Computed values

AlCu4Ga3Te8 (space group C2, No. 5) by HSE06 -> calculated electronic band gap 1.42 eV; vs experiment: CuAl0.25Ga0.75Te2 (alloy, I-42d): band gap 1.34 eV (nanostructure)
Ge2O16Si4SnZr (space group Cm, No. 8) by MACE-MPA-0 (machine-learned potential) -> heat of formation -2.39 eV per atom
InGaAl4N2P4 (space group Cm) by PBEsol -> electron band mass 0.16 mₑ
SrYPt2P2 (space group P-3m1), neutral Pt-on-Y antisite, 24-atom cell by PBEsol -> N(E) within ~0.4 eV of E_F 0.415 states/eV per atom